According to r2SCAN+rVV10, cubic germanium(II) telluride has a rigidity modulus of 48 GPa and an E-modulus of 110 GPa. Experimentally, GeTe (R3m) has a shear modulus of 20 GPa (resonant ultrasound spectroscopy at room temperature). Experimentally, GeTe (rhombohedral, R3m) has a Young's modulus of 58.5 GPa (ceramic, 300 K, derived from ultrasonic sound velocities). At the r2SCAN+rVV10 level, GeSe (space group R-3m) shows a rigidity modulus of 22 GPa and an E-modulus of 55 GPa. At the r2SCAN level, Pt3CdO7 (space group R-3) shows a rigidity modulus of 25 GPa and an E-modulus of 68 GPa. According to r2SCAN, Zr2MoTc3 (space group P63/mmc) has a rigidity modulus of 25 GPa and an E-modulus of 72 GPa.